DFT results

In experiments on SnSSe (alloy, P-3m1), the band gap is 1.59 eV (nanostructure, diffuse reflectance).
Q: What does rev-vdW-DF2 give for Janus SnSSe (P3m1, #156)?
A: The calculated bandgap is 0.51 eV.

Task: estimate the PBE result for a nanosheet of HfNI.
Answer: in-plane ⟨Y2D⟩ 145.4 N/m

Task: estimate the PBE result for MnFeSb (manganese iron antimonide) (P4/nmm, #129).
Answer: ρ_calc 7.959 g cm⁻³, mean nearest-neighbour distance 2.571 Å, unit-cell parameter a 4.011 Å, c lattice constant 6.030 Å and mean Sb-site bond distance (CN = 9) 2.725 Å

Task: estimate the EAM (force field) result for the Ag-Cu-Al compound AgCuAl2 (P2/m, #10) (+2.4% equibiaxial strain in (001)) (remark: doubtful: it relaxed to a cell whose proportions differ from the given one's by over 8%).
Answer: volume per atom 16.0 Å3/atom